DFT results

PtSi (P4/nmm) was studied in GGA-PBEsol, where its average DOS within approximately ±0.4 eV of the Fermi level equals 0.165 states/eV per atom, its orientationally averaged unscreened plasma frequency equals 4.549 eV, its bare in-plane plasma frequency ωp,ab equals 4.501 eV, its intraband plasma frequency ωp (E ∥ c) equals 4.643 eV, its product of resistivity and electron mean free path, averaged over directions equals 23.59 10⁻¹⁶ Ω m² and its resistivity–mean free path product in the basal plane equals 24.81 10⁻¹⁶ Ω m². In the lab, PtSi (Pnma) shows a plasma energy of 3.69 eV (film, IR ellipsometry).